Calculated properties

Compound; Symmetry; Case; Theory; Remark; Theoretical E_g (direct) [eV]; experiment
Nb2YLaO8; P2; (100) plane strained biaxially by +1.5%; HSE06@PBE; -; 5.649; -
ordered Ge0.5Si2.5N4; R-3m; -; GFN1-xTB (tight binding); -; 2.217; -
Sn2LaKO6; P4/mmm; under 5 GPa; HSE06@PBE; -; 3.724; -
pyrite-type RuS2; Pa-3; -; HSEsol; -; 1.930; smallest direct gap 1.85 eV
YInAlN3; P3m1; -; mBJ; -; 2.812; -
GaCaSiH; P3m1; -; GW (G0W0 from PBE); -; 1.871; -
CO2; Pna21; -; rSCAN; -; 8.593; -
NaLiTa2O6; R32; +4.5% uniaxial strain along [1-100], other dimensions held; HSE06@PBE; -; 4.567; -
YLaO3; P3m1; under uniaxial strain of +1.2% in the [1-100] direction; GW (G0W0 from PBE); -; 6.057; -
Bi3Te2Se; P3m1; -; HSE06@PBE; doubtful: the gap is so narrow that the bands may be crossed or inverted; 0.102; -
Pb2ZrGeN4; Cm; at 20 GPa; revPBE; -; 1.865; -
Hf2SrBaO6; Pmm2; -; PBE0+D3(BJ)-ATM; -; 6.034; -
Ruddlesden-Popper SnSr2O4; I4/mmm; (001) plane strained biaxially by +1.5%; HSE06@PBE; -; 4.385; unstrained SnSr2O4 (Cmce): optical gap 4.6 eV (roughly, at an unstated temperature, by optical absorption)
CuAu-ordered Ga0.5Al0.5N; P-4m2; -; SCAN; -; 3.291; -
ordered W0.5Mo0.5Se2; P-6m2; (0001) plane strained biaxially by -1.5%; GFN1-xTB (tight binding); -; 1.442; unstrained W0.5Mo0.5Se2 (alloy, P63/mmc): smallest direct gap 1.6 eV (80 K, reflectance)
BeHg4SeTe4; R3m; -; PBEsol0; -; 0.635; -
InS; -; two-dimensional crystal; revTPSS; -; 2.189; -
ScLaB2S6; R-3; -; PBE0; -; 3.890; -
HfS3; P2_1/m; ε_biax = +4.5% in the (001) plane, all other strains zero; GW (G0W0 from PBE); -; 2.178; HfS3 (monoclinic ZrSe3-type, P21/m): smallest direct gap 2.3 eV (nanostructure, UV-vis-NIR absorption)
BAlSb2; R3m; -; DFT (LDA); doubtful: the gap is so narrow that the bands may be crossed or inverted; 0.040; -
monoclinic Ga2S3; Cc; sheared by +6.75% between the [100] and [010] axes; SCAN; -; 1.948; unstrained Ga2S3 (Cc): band gap 3.2 eV
ordered Si0.5Ge0.5; P-6m2; -; GW (G0W0 from PBE); -; 0.968; -
In3AlP4; Pmm2; -; DFT-HSE06; -; 1.634; In3AlP4 (alloy, P63mc): band gap 2.05 eV (nanostructure, 300 K, cathodoluminescence)
Ga3In2P3As2; Cm; -; HSE06@PBE; -; 1.152; -